When CdSnP2 (I-42d) is measured, the band gap is 1.17 eV (chalcopyrite, direct, lowest interband transition A). According to HSEsol, chalcopyrite cadmium tin phosphide (I-42d, No. 122) has a computed E<sub>g</sub>^dir of 1.106 eV.
Experiment gives CoPt (P4/mmm) a volume of 13.34 Å³/atom (diffraction). According to DFT-PBE, L11 CoPt has a volume per atom of 13.6 Å³/atom.